Computed values

When ordered W0.8Mo0.2 in Fmmm, #69 (uniaxial strain ∥ [010]: +0.8%) is calculated with EAM (force field), the volume is 16 Å3/atom.

When CoPtSe4 in P2/m, #10 (uniaxial strain ∥ [010]: -3%) is calculated with r²SCAN+rVV10, the volume is 19 Å3/atom.

In experiments on YH2 (Fm-3m), the volume is 12.02 Å³/atom (diffraction). We ran r2SCAN on δ-YH2 and found that its volume is 12 Å3/atom.

We ran GFN1-xTB (tight binding) on ordered InP0.8Sb0.2 in Cm, #8 (uniaxial strain ∥ [100]: +3%) and found that its volume is 28 Å3/atom.

When ZnNiSb2 in P-3m1, #164 is calculated with r2SCAN, the volume is 20 Å3/atom.

We ran PBEsol on CdHgZn2S4 in Cm (at 2 GPa) and found that its volume is 21 Å3/atom.

When ordered Ti2CS0.5Se0.5 in P-6m2, #187 is calculated with MACE-MPA-0 (machine-learned potential), the volume is 13 Å3/atom.

When WAlN2 in P3m1, #156 is calculated with PBEsol, the volume is 11 Å3/atom.

We ran BEEF-vdW on ZrVB4 in Immm and found that its volume is 9 Å3/atom.

When IrCoZnGa in F-43m, #216 is calculated with MS-PBEl, the volume is 13 Å3/atom.

When GaVO4 in Cmcm is calculated with TM, the volume is 11 Å3/atom.

When MnCr2CuN in P4/mmm, #123 is calculated with MACE-MPA-0 (machine-learned potential), the volume is 11 Å3/atom.